DFT (r2SCAN) predicts that RbAuF₆ (space group No. 148) has an average volume per atom of 15.8 Å^3/atom.
DFT (r2SCAN) predicts that CuAgAu₆ (space group No. 123) has an average volume per atom of 16.8 Å^3/atom.
r2SCAN+rVV10 gives Bi₂RhS₄Cl (space group No. 12) an average volume per atom of 22.1 Å^3/atom.
DFT (r2SCAN) predicts that Y₃MgCu₄ (space group No. 166) has an average volume per atom of 19.5 Å^3/atom.
DFT (r2SCAN) predicts that Y₂Zr₃Ge₄ (space group No. 14) has an average volume per atom of 20.9 Å^3/atom.
r2SCAN+U gives SrCu₂(TeO₃)₂Cl₂ (space group No. 4) an average volume per atom of 16.7 Å^3/atom.
DFT (r2SCAN) predicts that FePd₂Zn (space group No. 123) has an average volume per atom of 13.8 Å^3/atom.
DFT (r2SCAN) predicts that Sr₅In₄Al (space group No. 123) has an average volume per atom of 32.9 Å^3/atom.
r2SCAN+rVV10 predicts that LiNbBr₆ (space group No. 148) has an average volume per atom of 27.3 Å^3/atom.
r2SCAN+rVV10 gives La₃CoBi (space group No. 140) an average volume per atom of 29.8 Å^3/atom.
DFT (r2SCAN) gives SrRhCu₂ (space group No. 166) an average volume per atom of 20.0 Å^3/atom.
r2SCAN+U predicts that Sr₃Mn₂HfO₉ (space group No. 164) has an average volume per atom of 11.8 Å^3/atom.
r2SCAN+rVV10 gives Rb₂CdUTe₄ (space group No. 10) an average volume per atom of 36.7 Å^3/atom.
r2SCAN+rVV10 gives C₂₀H₂₈Cu₃N₄O₁₆ (space group No. 2) an average volume per atom of 9.3 Å^3/atom.
DFT (r2SCAN) gives Hf₄MnIr₃ (space group No. 139) an average volume per atom of 17.0 Å^3/atom.
r2SCAN+rVV10 gives Rb₂LaNdS₄ (space group No. 10) an average volume per atom of 29.7 Å^3/atom.
DFT (r2SCAN) predicts that CuAg₁₂In₃ (space group No. 123) has an average volume per atom of 17.7 Å^3/atom.
r2SCAN+rVV10 predicts that Ca6BiSb3 (space group Cmc21) has an average volume per atom of 35.8 Å^3/atom.
DFT (r2SCAN) predicts that NaLaNb₄O₁₂ (space group No. 139) has an average volume per atom of 13.6 Å^3/atom.
DFT (r2SCAN) predicts that NaRhBi (space group No. 129) has an average volume per atom of 23.1 Å^3/atom.
r2SCAN+rVV10 predicts that C₂₂H₁₂S (space group No. 4) has an average volume per atom of 9.4 Å^3/atom. When it is measured, the volume is 9.98 Å³/atom (298 K, diffraction).
DFT (r2SCAN) predicts that CaY₂Zn₉ (space group No. 166) has an average volume per atom of 18.0 Å^3/atom.
DFT (r2SCAN) predicts that Sc₂Ru₂C₃ (space group No. 12) has an average volume per atom of 12.6 Å^3/atom.
DFT (r2SCAN) predicts that Sc₅Mg₂Co₂Pd (space group No. 127) has an average volume per atom of 19.5 Å^3/atom.